tetragonal SrH2GeO4 (I-42d, no. 122) by vdW-DF-cx → theoretical direct band gap 4.405 eV
thortveitite-type Cd2As2O7 (C2/m) by HSE06@PBE → theoretical direct band gap 4.036 eV
cubic GaP by GW (G0W0 from LDA) → theoretical direct band gap 2.312 eV; vs measured: smallest direct gap 2.78 eV (298 K, at zone centre)
SrCaAsI (Pmm2), +1% biaxial strain in the (001) plane, other dimensions held by HSE03 → theoretical direct band gap 1.507 eV
trigonal W2S3Se (P3m1, no. 156) by GW (G0W0 from PBEsol) → theoretical direct band gap 1.916 eV
cubic InF3 (Pm-3m, no. 221), in the ScF3 lattice by HSEsol → theoretical direct band gap 7.302 eV; vs measured: unstrained InF3 (R-3c): band gap 8.2 eV
tetragonal Sr6CN2Te (P4/mmm, no. 123) by PBEsol0 → theoretical direct band gap 1.297 eV
trigonal AgAuBr2 (P3m1, no. 156) by PBE0 (remark: doubtful: the step to a band edge, which was taken from another method's bands, may not hold here) → theoretical direct band gap 1.805 eV
trigonal AlCu2InO4 (P-3m1, no. 164), (0001) plane strained biaxially by -2.4% by HSE → theoretical direct band gap 3.333 eV
hexagonal KLiSe2 (P63/mmc, no. 194) by r²SCAN → theoretical direct band gap 1.280 eV
GaAlO3 (R-3), -2% uniaxial strain along [11-20] by GGA-PBE → theoretical direct band gap 3.931 eV; vs measured: GaAlO3 (alloy, R-3c): band gap 6.45 eV (film, XPS energy-loss onset)
trigonal MgZnO2 (P3m1, no. 156), uniaxial [0001] strain of -2% by GLLB-SC → theoretical direct band gap 3.983 eV; vs measured: MgZnO2 (alloy, P63mc): band gap 4.5 eV (film)
trigonal InGaAlP3 (P3m1, no. 156), initially P3m1, polymorph 1 by HSE06@PBE → theoretical direct band gap 1.713 eV
orthorhombic CaI2 (Pnnm, no. 58), +1.6% [010] uniaxial strain, lateral dimensions fixed by HSE06@PBE → theoretical direct band gap 4.632 eV
Cs2AgBiCl6 double perovskite (Fm-3m), -3.6% biaxial strain in the (111) plane, other dimensions held by PW91 → theoretical direct band gap 2.728 eV
Ge2SSe3 (C2), -1% biaxial strain in the (100) plane by revPBE → theoretical direct band gap 1.910 eV
Mg2Cd3HgTe6 (Cm), +2% biaxial strain in the (100) plane by LDA → theoretical direct band gap 0.587 eV
rhombohedral Al2PAs (R3m, no. 160) by GGA-PBE → theoretical direct band gap 2.105 eV
rhombohedral Al2AsSb (R3m, no. 160), (11-20) plane strained biaxially by -2% by GGA-PBE → theoretical direct band gap 0.357 eV
tetragonal HfZrSe4 (P-4m2, no. 115), at 3 GPa by HSE06@PBE → theoretical direct band gap 1.157 eV
MgZnHf2O6 (R3) by GGA-PBEsol → theoretical direct band gap 4.202 eV
cubic Al4Sb3P (P-43m, no. 215) by r2SCAN+D3(BJ) → theoretical direct band gap 1.227 eV
hexagonal MoSi2, uniaxial [1-100] strain of +1.6% by TPSS (remark: doubtful: the gap is so narrow that the bands may be crossed or inverted) → theoretical direct band gap 0.488 eV
Pb2HfTiO6 (P4mm) by HSE → theoretical direct band gap 3.905 eV